When unstrained ZnTiO3 (R-3) is measured, the static permittivity is 19 (ceramic, at 10 GHz). Calculations on LN-type zinc metatitanate ([0001] axis strained uniaxially by -3%) with r2SCAN+D3(BJ)-ATM yield a static permittivity of 37. With TPSS, we obtain for Mg4GeSe5 (I4/m) ((001)-plane biaxial strain: +1%) a volume of 21 Å³/atom. When Zr2Ir (I4/mcm) is measured, the band gap is 0 eV (a metal, no gap). With HSE06, we obtain for Zr2Ir (I4/mmm) a calculated band gap of 0.0 eV. With LDA, we obtain for orthorhombic SiS2 (Ibam) (remark: doubtful: it relaxed to a cell whose proportions differ from the given one's by over 8%) an energy relative to the I-42d structure of 13.83 meV/atom. As measured, Ca2C3 (monoclinic C2/m) has a bulk modulus of 84 GPa (synchrotron powder XRD on decompression). With PBEsol, we obtain for Ca2C3 (Pnnm) a bulk modulus of 66 GPa. Calculations on ordered PbS0.6Te0.4 (C2/m) with AK13 yield a calculated smallest direct gap of 1.680 eV. With r²SCAN, we obtain for TaMoRu3Co3 (P4mm) a density of 12.16 g/cm³, a mean distance to the nearest neighbour of 2.583 Å, a lattice constant a of 3.731 Å, a lattice constant c of 7.422 Å and a mean distance from the Mo site to its 12 nearest neighbours of 2.639 Å. Calculations on ordered Mo2Sn0.5Ge0.5C (P-6m2) with PET-MAD-S 1.6 (machine-learned potential) yield a lowest optical phonon at the zone centre (negative if imaginary) of 72.20 cm⁻¹. Calculations on Zr3CN2 (P-62m) with r²SCAN yield a density of states within about 0.2 eV of the Fermi level of 0.546 states/eV per atom, a Drude plasma energy (mean over directions) of 4.120 eV, a Drude plasma energy (in the basal plane) of 3.258 eV, a Drude plasma energy (along c) of 5.449 eV, a resistivity times mean free path, ρλ (mean over directions) of 13.21 10⁻¹⁶ Ω m² and a resistivity times mean free path, ρλ (in the basal plane) of 22.30 10⁻¹⁶ Ω m². Calculations on TiCu3 (P4/mmm) with SG4 yield a lowest optical phonon at the zone centre (negative if imaginary) of 142.3 cm⁻¹. With PBEsol, we obtain for KAlSiO4 (I-4) (+3.6% biaxial strain in the (110) plane) a static permittivity of 7. With SCAN, we obtain for Pt5InSi (P4/mmm) (remark: doubtful: it includes the strain energy of another functional's geometry) an energy of formation of -0.7 eV/atom. With PBEsol, we obtain for RbGaH4 (F-43m) ((111)-plane biaxial strain: -0.5%) (remark: without LO-TO splitting) a top optical phonon of 1793 cm-1. With PET-OMAD-S (machine-learned potential), we obtain for SrMg2SbBi (P3m1) a bulk modulus of 36 GPa. Calculations on C54 titanium disilicide ([100] axis strained uniaxially by +1.2%) with LDA yield a density of states within about 0.2 eV of the Fermi level of 0.373 states/eV per atom. With SG4, we obtain for ordered ZnSnAs1.5Sb0.5 (C2) (-2.4% (001) biaxial strain, out-of-plane dimension fixed) (remark: without LO-TO splitting) a top optical phonon of 259 cm-1. Calculations on AuTi2As3 (P-4m2) with r²SCAN yield a density of 8.252 g/cm³, a mean distance to the nearest neighbour of 2.645 Å, a lattice constant a of 3.646 Å, a lattice constant c of 7.832 Å and a mean distance from the Au site to its 8 nearest neighbours of 2.722 Å. With HSEsol, we obtain for HfTa2C2 (Immm) (remark: without LO-TO splitting) a top optical phonon of 680 cm-1. Calculations on CaAu2AlS4 (I-42m) with PBEsol+D3(BJ)+SOC yield a density of states within about 0.2 eV of the Fermi level of 0.275 states/eV per atom. With r2SCAN+D4, we obtain for Ca2OTe (P4/nmm) (remark: without LO-TO splitting) a top optical phonon of 426 cm-1. With PBEsol, we obtain for Zn4Te3O (P-43m) a calculated band gap of 0.0 eV. Calculations on Ta2Ru (P4/mmm) with LDA yield a density of states within about 0.2 eV of the Fermi level of 0.836 states/eV per atom. With PBEsol, we obtain for Ba2CoAuN (P4/mmm) an energy of formation of -0.6 eV/atom. Calculations on Cu3In3SiSe8 (P-4) with HSE06 yield a volume of 25 Å³/atom.